Benchmark for TlNiO3 (P21/c)

### Volume
| source | value | notes |
|---|---|---|
| r2SCAN+U | 10.73 Å³/atom | calculated |
| lab | 10.66 Å³/atom | diffraction |